The recoil ejection of GeH from the surface of Si0.5Ge0.5(100), with OH on each dimer's Si and H on its Ge, on alternate sides of the row (kick along the outward normal to the group GeH as a whole, which has 1 Ge-Ge and 2 Ge-Si bonds to the surface and whose Ge lies 2.12 Å below the highest atom, 1.22 nm² cell at 0 K) was studied in r2SCAN molecular dynamics (remark: not checked against measurements), where its estimated outward kinetic energy of the ejected Ge atom after a recoil of 8.166 eV equals 0.41 eV and its estimated outward kinetic energy of the ejected Ge atom after a recoil of 8.799 eV equals 1.12 eV.
Within ωB97M-V//ωB97X-D3(BJ), the gas-phase reaction HfI4 + SiF(OH)(OSiH3)2 → Hf(OSiF(OSiH3)2)I3 + HI (second reactant: a molecular model of a silanol beside a fluoride; surface modeled: silica) (remark: not checked against measurements) is found to have a reaction enthalpy ΔHr (298 K) of -38.5 kJ mol⁻¹, a molar Gibbs energy change on reaction at 100 °C and a pressure of 1 bar of -20.7 kJ mol⁻¹, a molar Gibbs energy change on reaction at 200 °C and a pressure of 1 bar of -16.0 kJ mol⁻¹, a molar Gibbs energy change on reaction at 300 °C and a pressure of 1 bar of -11.5 kJ mol⁻¹ and a molar Gibbs energy change on reaction at 400 °C and a pressure of 1 bar of -7.1 kJ mol⁻¹.
Within transition-state theory on r2SCAN+rVV10, HfI4 adsorbed on amorphous WO3 slab with a surface OH density of 4.1 per nm², modeling the native oxide on tungsten (cell footprint 1.46 nm², gas pressure set to 10 Pa) (remark: not checked against measurements; one patch of a glass that a learned potential made) is found to have a log10 of the equilibrium fractional coverage by the intact molecule at 250 °C, ignoring reactions of -2.6.
Within DFT (PBEsol), tetragonal YCo2Si2 (I4/mmm, No. 139) is found to have a unit-cell parameter a of 3.8328 angstrom and a cell parameter along the c axis of 9.6722 angstrom. When it is measured, a = 3.888, c = 9.734 Å (powder, X-ray diffraction).
Within r2SCAN with HSE06 band edges, B in an interstitial position in sapphire (aluminum oxide) (growth conditions chosen to minimise the dopant's formation energy, B chemical potential 0 eV referenced to the element) (remark: a lower state may be missing; an unsure finite-size correction; not checked against measurements) is found to have an E_f(q = +3, EF = E_VBM) of -8.64 eV and a formation energy (EF = Eg/2) of 3.52 eV.
SF6 on α-cristobalite SiO2(101) with 2.4 trimethylsiloxy and 2.4 OH groups per nm² (coverage 0.61 × 10¹⁴ cm⁻², molecular state) was studied in r2SCAN+rVV10 (remark: not checked against measurements; one of several forms of this termination), where its ΔE_ads (negative means binding) equals -0.25 eV.
An O atom (neighbours Zn at 1.98 Å (which has 4 O), In at 2.03 Å (4 O), In at 2.13 Å (6 O); 2.42 Å from the defect) at an O vacancy (charge +2; the missing O was bonded to 1 In, 1 Ga and 2 Zn; nearest metals Zn at 2.1 Å, Zn at 2.3 Å, In at 2.5 Å, Zn at 3.0 Å and Ga at 3.1 Å) in a-InGaZnO4 (cooling rate 3 K/ps) (broadening of 1 eV, energy axis shifted so the ZnO peak matches experiment) was studied in r2SCAN with half a core hole (remark: not checked against measurements; a learned potential made the glass; includes a lasting rearrangement of the glass), where its peak absorption cross section at the oxygen K edge (1st peak out of 2) equals 1.09 Mb and its X-ray absorption cross-section σ at the 2nd of 2 O K-edge peaks equals 0.65 Mb.
Within r2SCAN+rVV10, AlN, layered hexagonal, buckling suppressed by constraint, cation-site dopants Li (16.7%) and V (16.7%) (fully relaxed Al32Li8V8N48 supercell, one special quasi-random structure) (remark: an electronic state is unsure) is found to have an average effective coordination number of N of 4.5 and an average length of bonds to N of 1.938 angstrom.
Cr at the Hf position in monoclinic hafnia (charge +2, spin 1, about C1 symmetry, nucleus: Cr with 6 O at 1.65 to 2.18 Å, part of the defect and with the most spin) was studied in r2SCAN on HSE06 geometries (remark: transition-metal guests' couplings missed their lab check; a lower, rearranged state exists; the orbital term is left out, and may be large; in a test radical the isotropic part was over 25% off the all-electron value), where its anisotropic hyperfine constant b of ⁵³Cr (A∥ = a + 2b) equals 12.5 MHz.
an isolated neutral Li–Ni atom pair (vs. Ecm, classical scattering on the repulsive part of V(r), lowest state found) was studied in scalar-relativistic CCSD(T) (remark: not checked against measurements; less sure, as one determinant describes the pair poorly), where its diffusion cross section at 100 eV equals 1.42 Å², its diffusion cross section at 300 eV equals 0.729 Å², its diffusion cross section at 1000 eV equals 0.300 Å² and its diffusion cross section at 3000 eV equals 0.116 Å².
Within r2SCAN+rVV10, the reaction Mo(MeCp)(CO)2(NO) → O* + C8H7MoNO2* (Mo(MeCp)(CO)2(NO) = dicarbonyl(methylcyclopentadienyl)(nitrosyl)molybdenum) at a full inhibitor layer of bis(dimethylamino)dimethylsilane (bound by SiMe2(NMe2)2 → SiC6H17N2* + ½ H2; 2.0 per nm²) on Mo(110) (clean surface) (lateral cell area: 1.54 nm²) (remark: not checked against measurements; from a constrained structure, not a true saddle; the inhibitors move aside, over an unknown barrier; the top may be a constrained point on the way into the layer) is found to have an ETS relative to the separated reactants of -0.28 eV and a TS energy on the inhibited surface relative to that on the uninhibited surface, each at its best site of 6.50 eV.
tetragonal-phase (P4mm) PbTiO3(001) with SrO-terminated SrRuO3(001) top and bottom contacts shorted together (17 cation planes thick, ending in TiO2, cubic perovskite SrRuO3 strained to fit the film, abrupt single-domain model, with Al in place of all the outermost cations at its top interface, polarized toward the top interface) was studied in r2SCAN+rVV10 (remark: not checked against measurements; carriers spilled into the film in r2SCAN+rVV10, so barriers and fields reflect a pinned band edge, not the interface), where its out-of-plane internal field E_int in the film (positive if parallel to the polarization) equals -3.0 MV/cm.